DFT results

C18H14O2Se2 (P-1), -1.5% biaxial strain in the (001) plane / HSE06+D3 / theoretical min. direct gap: 1.686 eV / E_strained − E_unstrained: 0.438 meV atom⁻¹ / mean in-plane stress σ_∥ (positive = tensile): -0.238 GPa
Ga₂Al₄P₅As (P3m1, #156), (0001) biaxial strain, ε = -4.5% / TASK / theoretical min. direct gap: 2.764 eV
AgH₂OCl (Pmma, #51), (001) biaxial strain, ε = +1% / HSE06 / theoretical min. direct gap: 2.955 eV / median optical transition energy E_med: 10.35 eV
MgAgCl₃ (P2₁/m, #11) / r²SCAN+D4 / theoretical min. direct gap: 3.420 eV
C₈H₁₆N₂O₈S₂ (P1̄, #2), 4.5 GPa / DD-r²SCANH / theoretical min. direct gap: 6.165 eV
MgBe₃SeTe₃ (R3m, #160) / HSE06 / theoretical min. direct gap: 3.616 eV
CdZnTe₂ (R3m, #160) / GW (G0W0@PBE) / theoretical min. direct gap: 1.649 eV
Na₂AgTlF₆ (R3, #146), 5 GPa / SG4 / theoretical min. direct gap: 1.061 eV
Cs₂LiRhF₆ (P3̄m1, #164), -1% [112̄0] uniaxial strain / HSE06 / theoretical min. direct gap: 4.801 eV
Hf₂PtS₂Se₄ (Cm, #8), -1% [001] uniaxial strain / evGW0@r²SCAN / theoretical min. direct gap: 1.826 eV
ScGa₂N₃ (Amm2, #38) / AM05 / theoretical min. direct gap: 0.792 eV
KMg₄PAs₂ (P4/mmm, #123), 2 GPa / HSE06 / theoretical min. direct gap: 1.769 eV / directionally averaged hole effective mass (harmonic mean): 0.568 m0
Cu₂ZnCdGa₂S₆ (P1, #1), (001) biaxial strain, ε = +1.2% / GW (G0W0@PBE) / theoretical min. direct gap: 0.963 eV
Mg₂PN₃ (Cmc2₁, #36), under uniaxial strain of +2.4% in the [010] direction, other dimensions fixed / revTPSS / theoretical min. direct gap: 4.333 eV
C₆H₆Se₄ (P2₁, #4), 2 GPa / HSE06+D3 / theoretical min. direct gap: 1.558 eV
cubic perovskite CsCdF₃ / evGW0@r²SCAN / theoretical min. direct gap: 8.098 eV / median optical transition energy E_med: 16.81 eV
zincblende SiSn / rMS-RPBEl / theoretical min. direct gap: 0.885 eV
CCl2F3I (Cmce), -1.2% uniaxial strain along [001] / HLE16 / theoretical min. direct gap: 2.316 eV
ZnS (P3m1, #156), (101̄0) biaxial strain, ε = -1% / HSE06 / theoretical min. direct gap: 3.440 eV [measured: unstrained ZnS (sphalerite, F-43m): band gap 3.6 eV]
MgLaScO4 (Aem2) / r²SCAN / theoretical min. direct gap: 4.047 eV
Cd₃Zn₅Te₈ (R3m, #160), 6 GPa / MS-PBEl / theoretical min. direct gap: 1.198 eV
ScSb3Se4Te2, sheet, +2% uniaxial strain in its plane, at right angles to a shortest lattice vector / HSE06 / theoretical min. direct gap: 1.689 eV
CsPbI₃ (Cmcm, #63) / B3LYP / theoretical min. direct gap: 3.565 eV / median optical transition energy E_med: 5.983 eV
Ba₂Ca₂Zn₂AsPBi₂ (Cm, #8), 6 GPa / HSE06 / theoretical min. direct gap: 0.876 eV
Ag₂SbInTe₄ (C2, #5) / HSE06 / theoretical min. direct gap: 1.471 eV
YbI₂ (Pnnm, #58), +5.4% shear, axes [001] and [100] / r²SCANh (remark: 4f levels left out) / theoretical min. direct gap: 4.696 eV / median optical transition energy E_med: 8.014 eV
Cd₆S₅Te (R3, #146) / HSE06 / theoretical min. direct gap: 1.897 eV
CaWO₄ (I4₁/a, #88), (100) biaxial strain, ε = +3% / HSE06 / theoretical min. direct gap: 5.511 eV
spinel-type Li₂MoO₄ / GW (G0W0@HSE06) / theoretical min. direct gap: 6.823 eV
RbKCu₄Cl₄I₂ (Pm, #6), (100) biaxial strain, ε = +4.5% / r²SCAN0 / theoretical min. direct gap: 4.371 eV
alpha-cristobalite GeO2 (P41212) / GW (G0W0@HSE06) / theoretical min. direct gap: 7.197 eV [measured: GeO2 (rutile, P42/mnm): band gap 4.6 eV]
TeO₂ (Ima2, #46) / r²SCAN0 / theoretical min. direct gap: 5.001 eV [measured: TeO2 (alpha-TeO2 (paratellurite), P41212): smallest direct gap 3.79 eV (powder, diffuse reflectance spectroscopy)]